Computed values

crystal, symmetry, method, θ_D [K], experiment
FeSi2, Cmce, r²SCANh, 789, "Debye temperature 618 K (β, powder, 300 to 850 K, from temperature dependence of Mössbauer absorption area, Mössbauer f-factor)"
PtTe, "R-3m, no. 166", HSE06+D3, 205, -
1T-nickel ditelluride, "P-3m1, no. 164", HSEsol, 242, -
full-Heusler Ni2ZrSn, -, r²SCANh, 350, "Debye temperature 318 K (calorimetric, low-temperature specific heat)"
thulium nickel borocarbide, "I4/mmm, no. 139", B3LYP, 435, "TmNi2B2C (phase not stated): Debye temperature 320 K (1.5 to 400 K, calorimetric, specific heat)"
cubic vanadium mononitride, -, r²SCAN0, 941, "Debye temperature 420 K (B1, calorimetric, computed per mole of metal atoms only, low-temperature specific heat)"
rock-salt titanium mononitride, "Fm-3m, no. 225", HSEsol, 988, Debye temperature 636 K (rock-salt (B1))
rock-salt VO, Fm-3m, HSEsol, 676, Debye temperature 614 K